formula; symmetry; method; cell volume per atom [Å3/atom]; observed
AgZnBr3; C222; r2SCAN+rVV10; 28.7; -
Gd3O4Br; P4/mmm; r2SCAN meta-GGA; 17.8; -
Sc; Fm-3m; DFT (PBE); 24.6; volume 23.41 Å³/atom (diffraction)
WGa4; Im-3m; r2SCAN meta-GGA; 20.0; -
CsCu3O2; P-3m1; r2SCAN+rVV10; 20.1; volume 21.65 Å³/atom (diffraction)
LaLuSe3; Cmcm; r2SCAN+rVV10; 26.4; -
LaMg2Pd; Cmcm; r2SCAN+rVV10; 23.5; -
Sr4N2ICl; R-3m; r2SCAN+rVV10; 24.6; -
YbAgO2; R-3m; r2SCAN meta-GGA; 15.8; volume 14.95 Å³/atom (diffraction)
InGaTeO6; P42nm; HSE06+D3; 11.1; -
NiInSb; R-3m; r2SCAN meta-GGA; 20.1; -
Tb2ErNi2; C2/m; r2SCAN meta-GGA; 22.1; -